As measured, unstrained CrO2 (P42/mnm) has a volume of 9.50 Å³/atom (diffraction). At the GGA-PBEsol level, rutile CrO2 (space group P42/mnm) (-0.8% biaxial strain in the (110) plane) shows a V/N of 9 Å^3/atom. At the DFT-LDA level, an atomically thin sheet of indium(III) telluride (both in-plane lattice constants changed by +0.75%) shows a work function of 5.6 eV. According to GGA-PBEsol, GaAl2As3 (space group P3m1) has a wavenumber of the lowest-lying optical phonon at the Brillouin zone centre (negative if imaginary) of 41.98 cm^-1. At the GGA-PBE level, AlMoWTa (space group F4̄3m) shows an enthalpy of formation of 0.1 eV atom⁻¹.